Calculated properties

compound & symmetry & theory & remark & formation energy from the elements [eV atom⁻¹] & measured \\
\hline
TaNb2Au6 & R-3m & LAK & doubtful: it includes the strain energy of another functional's geometry & 0.04 & - \\
ZnScZr$_2$ & P4mm & LAK & doubtful: it includes the strain energy of another functional's geometry & -0.14 & - \\
TiWRu$_4$Al$_2$ & P4/mmm & HSE & - & -0.90 & - \\
RbKCa2Sb2 & P4mm & HSE & doubtful: it includes the strain energy of another functional's geometry & -0.90 & - \\
FePd3 & I4/mmm & OFR2 & doubtful: it includes the strain energy of another functional's geometry & -0.08 & FePd3 (Pm-3m): formation enthalpy -63.99 kJ/mol, or -0.1658 eV/atom (high-temperature direct synthesis calorimetry) \\
LuInV$_2$O$_8$ & I$\bar{4}$m2 & r²SCAN+D3(BJ)-ATM & - & -2.74 & - \\
ordered Sc$_{0.5}$In$_{0.25}$Al$_{0.25}$N & Cmmm & PET-OMAD-S+D3(BJ) (machine-learned potential) & - & -1.36 & - \\
TaVGa$_2$ & Amm2 & rev-vdW-DF2 & - & -0.11 & - \\
In$_2$B$_5$Sb$_7$ & R3m & HSE & - & 0.31 & - \\
ScInSe$_2$ & R3m & HSE & - & -1.34 & - \\
Ti$_2$MnFeRu$_4$ & I4/mmm & PET-OMat-S (machine-learned potential) & - & -0.32 & - \\
TaSe$_2$H & R3m & SCAN & doubtful: it includes the strain energy of another functional's geometry & -0.79 & - \\
ordered Fr$_2$KI$_{2.5}$Br$_{0.5}$ & C2/m & r²SCAN & - & -1.85 & - \\
Ga$_4$NPAs$_2$ & P$\bar{4}$2m & HSE & - & -0.29 & - \\
CrB2 & P63/mmc & GGA-PBEsol & - & -0.46 & CrB2 (P6/mmm): formation enthalpy -119.4 kJ/mol, or -0.4125 eV/atom (298 K, solute-solvent drop calorimetry) \\
Sc4PS4 & I4/m & SCAN & - & -2.04 & - \\
Ca$_3$InPd$_4$ & Im$\bar{3}$m & r²SCAN & - & -0.67 & - \\
MnAu$_2$Ga & Fm$\bar{3}$m & LDA & - & 0.03 & - \\
ordered AlSi$_{0.5}$Ge$_{0.5}$Te$_3$ & Cm & optB86b-vdW & - & -0.25 & - \\
BeCd3S2Se2 & R3m & HSE & - & -0.51 & - \\
Mo$_2$RuNi & Pmm2 & MACE-MPA-0 (machine-learned potential) & - & 0.02 & - \\
Ti4AsN2S & P-6m2 & r²SCAN & - & -1.62 & - \\
ordered Sn$_{0.5}$Si$_{1.5}$GeN$_4$ & Pm & GGA-PBEsol & doubtful: two programs disagree under PBEsol & -0.54 & - \\
Ba$_2$CaB$_2$Se$_5$S & P1 & HSE & - & -1.33 & - \\
HfPtAu$_2$ & P4/mmm & vdW-DF2 & doubtful: it relaxed to a cell whose proportions differ from the given one's by over 8% & -0.35 & - \\
NaScAg$_2$Cl$_6$ & R3 & PET-OMAD-S (machine-learned potential) & - & -1.40 & - \\
Hf$_3$Co$_3$Ni$_3$In$_2$Ga & Imm2 & PET-OMat-S (machine-learned potential) & - & -0.38 & - \\
BaMgGaSn2 & I-4m2 & LDA & doubtful: it includes the strain energy of another functional's geometry & -0.46 & - \\
In2AlP2As & P-3m1 & GGA-PBEsol & - & -0.13 & - \\
InGaSTe & Pm & AM05 & doubtful: it includes the strain energy of another functional's geometry & -0.33 & - \\
LaNiAl$_3$ & I4mm & r²SCAN+rVV10 & - & -0.56 & - \\
rubidium aluminum molybdate (RbAlMo$_2$O$_8$) & P$\bar{3}$m1 & GGA-PBEsol & - & -2.30 & - \\